crystal	space group	case	functional	remark	result	experimental value
SiO2	Cc	(010) surface, 4.4 Å film	PBE+D3(BJ)	doubtful: it includes the strain energy of another functional's geometry	surface formation energy 0.62 J m⁻²	SiO2 (amorphous): mean surface energy 0.26 J/m² (siloxane (Si-O-Si) surface)
ordered Sn$_{0.25}$Ge$_{0.75}$	P6$_3$mc	neutral germanium vacancy defect (next to 3 Ge and 1 Sn), 32-atom cell, Ge-rich growth conditions	PET-OMAD-S (machine-learned potential)	-	defect formation energy 1.69 eV	-
galaxite (manganese aluminate)	-	neutral aluminum vacancy defect, 28-atom host supercell	r²SCAN	-	average nearest-neighbor outward relaxation at the defect site 0.247 angstrom; max. displacement of host atoms 0.355 angstrom	-
TiMoAl$_6$(010) slab	C2/m	7.6 Å thick layer	rev-vdW-DF2	doubtful: it includes the strain energy of another functional's geometry	surface formation energy 2.00 J m⁻²	-
ilmenite sodium niobate	-	neutral sodium vacancy defect, 40-atom host supercell	GGA-PBE	-	net magnetic moment of the simulation cell (spin only) 1 Bohr magnetons; maximum spin magnetic moment on a single atom 0.095 Bohr magnetons	-
calcium diazenide (CaN$_2$)	I4/mmm	neutral nitrogen vacancy defect, 24-atom cell, N-rich growth conditions	r2SCAN+D3(BJ)	doubtful: it includes the strain energy of another functional's geometry	defect formation energy 0.40 eV	-
B20 RhSi	P213	(001) surface, 9.4 Å film	HSE	-	calculated band gap 0.00 eV	-
MgCdZn$_2$O$_4$	Amm2	-	HSE	-	calculated smallest valence-to-conduction band gap at the same k-point 2.282 eV	-
Ta2VCN2	Amm2	(010) surface, 17.8 Å film	rVV10	-	near-Fermi-level density of states (DOS, window half-width ≈ 0.2 eV) 0.482 states/eV per atom	-
potassium arsenide (K$_3$As)	P6$_3$/mmc	arsenic-site selenium, 1/6 substitution	HSE	-	maximum spin magnetic moment on a single atom 0.007 Bohr magnetons	-
Au4In7Sn	P-43m	-	PW91	-	near-Fermi-level density of states (DOS, window half-width ≈ 0.4 eV) 0.362 states/eV per atom	-
PbS	-	sheet	GGA-PBE	-	E$_{vac}$ − E$_{VBM}$ 4.50 eV	-
LiSbTe$_2$(10$\bar{1}$0) slab	P$\bar{3}$m1	3.7 Å thick layer	GGA-PBEsol	-	⟨d$_{NN}$⟩ 2.919 angstrom; separation of the film's two opposite outermost atomic planes 2.042 angstrom; separation of the closest pair of atoms 2.902 angstrom	-
YSc$_2$N$_3$(110) slab	I4/mmm	4.6 Å thick layer	r²SCAN	-	E$_{vac}$ − E$_{VBM}$ 3.04 eV	-
Fe	Fm-3m	(001) surface, 8.5 Å film	GGA-PBEsol	doubtful	⟨d$_{NN}$⟩ 2.406 angstrom; separation of the film's two opposite outermost atomic planes 7.343 angstrom; separation of the closest pair of atoms 2.406 angstrom	-
ordered Sc$_{0.5}$In$_{0.5}$N(010) slab	C2/m	8.1 Å thick layer	GGA-PBEsol	-	surface formation energy 2.29 J m⁻²	-
As2PN5	Cm	-	GGA-PBEsol	-	crystal density 4.914 g/cm³; ⟨d$_{NN}$⟩ 1.768 angstrom; lattice parameter a 14.21 angstrom; unit cell dimension b 2.760 angstrom; c lattice constant 4.547 angstrom; conventional unit cell angle β 108.1 °	-
ScInSi$_2$O$_7$	C2	neutral oxygen vacancy defect (site 1 of 4), relative to the pure elements, supercell of 33 atoms	r²SCAN	-	defect formation energy 6.24 eV	-
SnSi$_5$GeC$_5$	Pm	-	GGA-PBE	-	volume 13.0 A^3/atom	-
ordered Sn$_{0.5}$Si$_{0.5}$O$_2$	I4$_1$md	-	MACE-MPA-0+D3(BJ) (machine-learned potential)	-	formation energy from the elements -2.29 eV/atom	-
Ga$_2$CS(11$\bar{2}$0) slab	R3m	10.5 Å thick layer	HSE	-	calculated smallest valence-to-conduction band gap at the same k-point 1.888 eV	-
Cd$_2$Zn$_4$S$_3$Te$_3$	Cm	cadmium-site gallium (next to 2 S and 2 Te), 1/6 substitution	r²SCAN	-	lattice parameter a 13.81 angstrom; unit cell dimension b 4.195 angstrom; c lattice constant 11.77 angstrom; average distance from the dopant site to its 4 nearest neighbors 2.538 angstrom; ΔV$_{atom}$/V$_{atom}$ -0.404 %	-
cubic zirconium nitride(001) slab	-	9.2 Å thick layer	GGA-PBE	-	vacuum work function 2.12 eV	ZrN (Fm-3m): work function 3.9 eV
Ni$_3$Fe(100) slab	I4/mmm	3.5 Å thick layer	GGA-PBE	-	net spin moment 1.28 Bohr magnetons per atom	-
MgZn4SSe4	R3m	neutral Se vacancy (site 1 of 4), 30-atom cell, from the pure elements	GGA-PBEsol	-	defect formation energy 3.32 eV	-
ordered MoS$_{1.5}$Se$_{0.5}$	Cm	-	rVV10	doubtful: it includes the strain energy of another functional's geometry	formation energy from the elements -0.84 eV/atom	-
Cd$_2$ZnTe$_3$	I$\bar{4}$m2	zinc-site copper, 1/5 substitution	PBEsol+D3	doubtful	net magnetic moment of the simulation cell (spin only) 0.000 Bohr magnetons; maximum spin magnetic moment on a single atom 0.000 Bohr magnetons	-
SnGeSb2Te5	Cm	-	PET-MAD-S 1.6 (machine-learned potential)	-	volume 32.8 A^3/atom	-
diamond cubic silicon	-	neutral single vacancy, 32-atom host supercell	GGA-PBEsol	doubtful: the moment doesn't fit the electron count, so bands are partly filled on this k-mesh	net magnetic moment of the simulation cell (spin only) 0.665 Bohr magnetons; maximum spin magnetic moment on a single atom 0.038 Bohr magnetons	-
Sn2Pt2S7Se	Cm	sheet, 2 layers	GGA-PBEsol	doubtful	E$_{vac}$ − E$_{VBM}$ 6.39 eV	-
B$_2$NP(11$\bar{2}$0) slab	P3m1	4.3 Å thick layer	GGA-PBE	-	conduction band minimum below the vacuum level 5.22 eV	-
polar orthorhombic zirconia(100) slab	-	5.3 Å thick layer	r²SCAN	doubtful: the cells may differ in a second way, such as a distortion that only some of them made, so their differences needn't come from the stated change	calculated smallest valence-to-conduction band gap at the same k-point 4.180 eV	bulk ZrO2 (monoclinic, P21/c): smallest direct gap 5.3 eV (electron energy loss spectroscopy)